Computed values

crystal, symmetry, case, expt., functional, remark, result
tetragonal TiAgAl2, No. 123, -, -, SevenNet-0 (machine-learned potential), -, G_Hill 25.35 GPa; isotropic Young's modulus in the Voigt–Reuss–Hill (VRH) scheme 69.37 GPa; elastic stiffness c11 114.3 GPa; elastic stiffness c12 63.60 GPa; elastic stiffness c13 79.62 GPa; elastic stiffness c33 119.7 GPa
monoclinic Bi4FeAl7O18, No. 3, -, -, PBE+U, -, cell volume per atom 12.6 Å³/atom
D022 NbPd3, -, -, volume 14.90 Å³/atom (diffraction), MACE-MPA-0 (machine-learned potential), -, cell volume per atom 15.7 Å³/atom
cubic NbW, No. 221, -, -, DFT (PBEsol), -, formation energy from the elements -0.05 eV per atom
trigonal HfTi3AlN3, No. 164, +3.6% strain applied along the [0001] axis, -, DFT (PBEsol), -, calculated electronic band gap 0.00 eV
TaVO5, P21/m, +1% biaxial strain in the (100) plane, -, PET-OMAD-S (machine-learned potential), -, E(ε) − E(0) 3.337 meV atom⁻¹; direction-averaged in-plane stress σip (positive for tension) 4.122 GPa
cubic MgSc2S4, No. 227, (001) in-plane biaxial strain of +1.5%, -, DFT (PBEsol), -, E(ε) − E(0) 1.911 meV atom⁻¹; direction-averaged in-plane stress σip (positive for tension) 0.983 GPa
tetragonal Bi2O2S, No. 139, -, -, DFT (PBEsol), -, elastic stiffness c33 148.9 GPa; elastic stiffness c44 4.01 GPa; ν (Hill average) 0.389
trigonal W2MoReSe8, No. 156, 8 GPa, -, DFT (PBE), -, net magnetization 0.00 Bohr magnetons per atom
monoclinic W3MoSe5Te3, No. 6, [010]–[001] shear strain: +5.4%, -, DFT (PBE), doubtful, electron band mass 0.53 m_e
2H-WSe2, -, -, -, r2SCAN+rVV10, -, lowest zone-centre optic mode frequency (negative when imaginary) 21.74 cm^-1
B20 MnSi, -, (001) in-plane biaxial strain of -0.8%, "unstrained MnSi (B20, P213): saturation moment per atom 0.2 μB (spontaneous moment per Mn; helimagnetic in zero field)", DFT (PBE), -, net magnetization 0.47 Bohr magnetons per atom
WTiSe3Te, -, "two-dimensional crystal, ε_biax = +1.5% in plane", -, revPBE, -, calculated electronic band gap 0.00 eV
hexagonal SiO2, No. 180, +1% strain applied along the [1-100] axis, "unstrained SiO2 (P42/mnm): optical gap 8.75 eV (single crystal, 290 K, optical absorption threshold)", DFT (PBE), -, calculated minimum direct band gap 5.757 eV
LaLuAl2O6, P-3m1, -, -, hybrid DFT (HSE06), -, calculated minimum direct band gap 5.266 eV
cubic TiGe, No. 216, -, -, revPBE, -, calculated electronic band gap 0.27 eV
orthorhombic LuGaSn, No. 74, 3 GPa, -, DFT (PBE), -, length of lattice vector a 5.333 Å; cell parameter along the b axis 6.284 Å; unit cell dimension c 7.896 Å; crystal density 9.121 g cm⁻³; mean nearest-neighbour distance 2.888 Å; d_min(Sn–first shell) 2.853 Å
monoclinic Ga2Al2P3As, No. 8, "+1.5% [001] uniaxial strain, lateral dimensions fixed", -, DFT (PBE), -, hole effective mass (harmonic mean over directions) 0.284 m_e; E(ε) − E(0) 1.987 meV atom⁻¹; uniaxial normal stress (compression negative) 2.060 GPa
hexagonal close-packed Cs, -, -, -, MS2, doubtful, energy relative to bcc -4.42 meV atom⁻¹
HfMoCN, P3m1, -1.5% biaxial strain in the (0001) plane, -, DFT (PBEsol), -, mean density of states in a window of roughly ±0.2 eV centred on EF 0.321 states/eV per atom; average Fermi velocity 4.025 10⁵ m/s; E(ε) − E(0) 10.40 meV atom⁻¹; direction-averaged in-plane stress σip (positive for tension) -10.61 GPa
Al2PAs, R3m, "+2% biaxial strain in the (0001) plane, other dimensions held", -, DFT (PBEsol), -, lowest zone-centre optic mode frequency (negative when imaginary) 89.03 cm^-1; average electronic part of the relative permittivity 9.069
tetragonal BaCaTi2O6, No. 123, +0.5% strain applied along the [110] axis, -, B3LYP, -, calculated minimum direct band gap 3.805 eV
cubic Fe, No. 225, -, volume 11.58 Å³/atom (diffraction), SevenNet-0 (machine-learned potential), -, cell volume per atom 10.7 Å³/atom
orthorhombic MgRu6As2P2, No. 38, (001) in-plane biaxial strain of +1%, -, DFT (PBE), -, maximum distance from Mg to its first-shell neighbors 3.014 Å; εzz (z normal to the (001) plane) -0.943 %